Simulation summary

rhombohedral AgBi<sub>3</sub> (space group #166) | r2SCAN+rVV10 | bulk modulus 61 GPa
Mn2Rh (space group Cmcm), (151) surface | DFT (r2SCAN) | work function Φ 4.29 eV
trigonal HfW<sub>2</sub>O<sub>8</sub> (space group #164) | hybrid DFT (HSE06) | net magnetic moment μ 0.00 μB per atom
tetragonal CuN<sub>3</sub> (space group #141) | r2SCAN+rVV10 | crystallographic density D<sub>x</sub> 3.85 g cm⁻³ | energy relative to the most stable decomposition products 598 meV per atom | E<sub>coh</sub> per atom 4.07 eV per atom [measured: CuN3 (I41/a): density = 3.26 g/cm³]
Rb3AuSn4 (space group Pmmn), (110) surface | r2SCAN+rVV10 (remark: may be polar) | E<sub>surf</sub> 0.32 J m⁻²
orthorhombic Y<sub>2</sub>Ni<sub>2</sub>In (space group #65), (010) slab, without spin polarization | DFT (r2SCAN) | E<sub>surf</sub> 1.25 J m⁻²
hexagonal WOs<sub>3</sub> (space group #194) | DFT (r2SCAN) | volume per atom 14.4 A^3/atom
SrCu2As2 (space group I4/mmm) | r2SCAN+rVV10 | bandwidth of hyperbolic dispersion 0.68 eV | C* (CIE L*C*h) 8 | L* colour parameter 73 | color coordinate a* -6 | b* color value (+ yellow, − blue) 6 | lowest principal plasma energy 3.52 eV
rhombohedral RbCrF<sub>6</sub> (space group #148) | r2SCAN+U | crystallographic density D<sub>x</sub> 3.49 g cm⁻³ | energy relative to the most stable decomposition products -53 meV per atom
Al5As3Se3 (space group Cm), (010) surface | DFT (r2SCAN) | IP 5.67 eV
trigonal Ta<sub>2</sub>N (space group #162) | r2SCAN+rVV10, from the optical spectrum | ħω_p (Drude) 4.04 eV
monoclinic Na<sub>2</sub>Ti<sub>2</sub>O<sub>5</sub> (space group #12), (001) slab | DFT (r2SCAN) | IP 6.03 eV
chalcopyrite ZnGeP<sub>2</sub> | Boltzmann equation in r2SCAN+rVV10 | off-diagonal fraction κ<sub>OD</sub>/κ<sub>L</sub> at 300 K (BTE, r2SCAN) 0.48 % | lattice thermal conductivity anisotropy ratio κ<sub>max</sub>/κ<sub>min</sub> at 300 K (BTE, r2SCAN) 1.03 | lattice thermal conductivity along the least conductive direction at 300 K (BTE, r2SCAN) 42.58 W/m-K | mean fractional phonon linewidth at T = 300 K from r²SCAN Boltzmann transport calculations 0.66 % | average κ<sub>lat</sub> (r2SCAN+vdW, 300 K) 43.5 W/m-K [measured: thermal conductivity = 36 W/(m K) (chalcopyrite, single crystal)]
monoclinic InTaO<sub>4</sub> | r2SCAN+rVV10 | crystallographic density D<sub>x</sub> 8.31 g cm⁻³ | energy relative to the most stable decomposition products -62 meV per atom | E<sub>coh</sub> per atom 6.41 eV per atom
Ag2BeSiTe4 (space group I-42m) | hybrid DFT (HSE06) | formation energy from the elements -0.20 eV per atom
Sc2SnTe4 (space group C2/m) | vdW-DF3-opt2 | net magnetic moment μ 0.00 μB per atom
rhombohedral ZnAlSbTe (space group #160) | Meep, on r2SCAN with the gap of HSE06 | efficiency of one zone of a flat lens at a wavelength of 365 nm 10.9 %
orthorhombic Sc<sub>3</sub>BO<sub>6</sub> (space group #62), (121) slab | DFT (r2SCAN) | E<sub>surf</sub> 1.44 J m⁻²
triclinic Na<sub>4</sub>Fe(P<sub>3</sub>O<sub>9</sub>)<sub>2</sub>·4H<sub>2</sub>O (space group #2) | r2SCAN+U (remark: the magnetic order is undecided) | net magnetic moment μ 0.10 μB per atom
orthorhombic Mg<sub>6</sub>GaGe<sub>2</sub> (space group #71), pair: Ga Ge | a learned potential | ML-potential energy change for the most favourable interchange of two atoms (ML-relaxed cells, not DFT-relaxed) -0.04 eV | MLIP energy of the most stable alternative ordering relative to the crystal (smallest cells, or any cell if clearly below the crystal, relaxed with the MLIP but not DFT) -14 meV per atom
monoclinic Na<sub>2</sub>CdGe<sub>2</sub>S<sub>6</sub> (space group #9) | a photodiode's simulation (drift-diffusion, with HSE06's gap and AMSET on r2SCAN's bands) | photodiode cut-off frequency 0.80 GHz | bandwidth-efficiency product (BEP) 0.44 GHz | J<sub>sat</sub> 173.0 A/cm² | quantum efficiency η at λ = 355 nm 55 %
hexagonal Ra<sub>3</sub>Sr<sub>3</sub>Sb<sub>2</sub>N<sub>2</sub> (space group #194) | AMSET (on HSE06's bands) | electron mobility in the photodiode 26.9 cm² V⁻¹ s⁻¹ | mobility μ<sub>p</sub> of holes in the photodiode material 45.0 cm² V⁻¹ s⁻¹
hexagonal Nb<sub>3</sub>SeS<sub>3</sub> (space group #176) | G0W0 from r2SCAN | quasiparticle band narrowing at the Fermi energy (G₀W₀ on top of r²SCAN) -1 % | G0W0 occupied bandwidth (r2SCAN starting point) 7.41 eV | G0W0 quasiparticle weight at the Fermi level (r2SCAN starting point) 0.669
cubic ordered Cd<sub>0.25</sub>Zn<sub>0.75</sub>Se (space group #215) | r2SCAN+rVV10 | calculated minimum direct band gap 1.58 eV [measured: Cd0.25Zn0.75Se (alloy, F-43m): band gap = 2.46 eV (film, 15 K, photoluminescence)]